Crystal; Space group; Case; Theory; Remark; Mean atomic volume [Å³/atom]; lab value
monoclinic Si2GeSb4; P2_1/m, no. 11; -; r²SCAN; -; 33; -
alpha-CsCl; Pm-3m; -0.75% biaxial strain in the (001) plane; PBE; -; 37; unstrained CsCl (Pm-3m): volume 35.04 Å³/atom (diffraction)
Ba3Zr2O7; I4/mmm; -; r2SCAN+rVV10; -; 16; -
Mg3ZrHf2O9; P4/mmm; -; SevenNet-0 (machine-learned potential); -; 14; -
Ba2FeNbO6; Amm2; spins alternating (100) planes; PBE; -; 14; -
hexagonal tungsten carbide; -; (0001) plane strained biaxially by -3%; LDA; -; 10; unstrained WC (P-6m2): volume 10.32 Å³/atom (diffraction)
VBN2; P-6m2; -; LDA; "not the ground state; doubtful: it relaxed to a cell whose proportions differ from the given one's by over 8%"; 9; -
ZB indium phosphide; -; (001) plane strained biaxially by +3%; RPBE; -; 28; unstrained InP (F-43m): volume 25.27 Å³/atom (diffraction)
trigonal Al3AsSb2; P3m1, no. 156; -; r²SCAN; -; 27; -
V3Al2N; P4132; +2% biaxial strain in the (001) plane; r²SCAN; -; 12; -
monoclinic SiCO4; P2, no. 3; (010) plane strained biaxially by -3.6%; PBEsol; -; 9; -
rhombohedral CoAg2Cu2; R3m, no. 160; (0001) plane strained biaxially by +0.5%; EAM (force field); -; 14; -
orthorhombic CoAgCu2; Pmm2, no. 25; -; PET-OMat-S (machine-learned potential); -; 13; -
Ni2Al; P-3m1; +2% biaxial strain in the (11-20) plane; LDA; -; 11; -
ilmenite magnesium titanate; -; at a pressure of 2.5 GPa; PBEsol; -; 10; MgTiO3 (R-3) at ambient pressure: volume 10.25 Å³/atom (diffraction)
trigonal GaAlN2; P3m1, no. 156; P3m1 chemical order, 33% hetero-pairs; PET-OMat-S (machine-learned potential); -; 11; -
monoclinic ScCu2InO4; C2/m, no. 12; (100) plane strained biaxially by +3.6%; PBEsol; -; 14; -
rhombohedral TaNbC2; R-3m, no. 166; -; LDA; -; 11; -
orthorhombic zirconium silicate (ZrSiO4); Pmn2_1, no. 31; -; MACE-MPA-0 (machine-learned potential); -; 11; ZrSiO4 (I41/amd): volume 10.88 Å³/atom (diffraction)
rhombohedral Lu2GaAlO6; R3, no. 146; -; SevenNet-0+D3(BJ) (machine-learned potential); -; 11; -
triclinic Sr2CrN3; P-1, no. 2; at a pressure of 3 GPa; MS2; -; 15; Sr2CrN3 (P-1) at ambient pressure: volume 15.60 Å³/atom (173 K, diffraction)
hexagonal BaAu5; P6/mmm, no. 191; under uniaxial strain of +3% in the [1-100] direction; PBEsol; -; 22; unstrained BaAu5 (P6/mmm): volume 21.23 Å³/atom (diffraction)
LuBiO3; I4/mcm; -; MACE-MPA-0 (machine-learned potential); -; 16; -
hexagonal Al2SeS; P-6m2, no. 187; -; LDA; -; 22; -
cubic CaY; Pm-3m, no. 221; under uniaxial strain of -2% in the [110] direction; vdW-DF-cx; -; 34; -
tetragonal ZrTi3O8; P-4m2, no. 115; under uniaxial strain of +0.75% in the [110] direction; GFN1-xTB (tight binding); -; 11; -
Zn2Ga3AlO8; R-3m; +0.75% biaxial strain in the (0001) plane; MACE-MPA-0 (machine-learned potential); -; 11; -
monoclinic Zn4SiS6; Cc, no. 9; -; PBE; doubtful: the cell isn't fully relaxed; 20; -
rock salt lanthanum arsenide; Fm-3m, no. 225; (110) plane strained biaxially by -0.5%; PBE; -; 30; unstrained LaAs (Fm-3m): volume 29.09 Å³/atom (diffraction)
rhombohedral SrAl2ZrO6; R32, no. 155; at a pressure of 4.5 GPa; PBEsol; -; 10; -
Na7LiB4O10; P1; +2% biaxial strain in the (001) plane; SevenNet-l3i5 (machine-learned potential); -; 12; -
hexagonal SiSn; P6_3mc, no. 186; -; MACE-MPA-0 (machine-learned potential); -; 27; -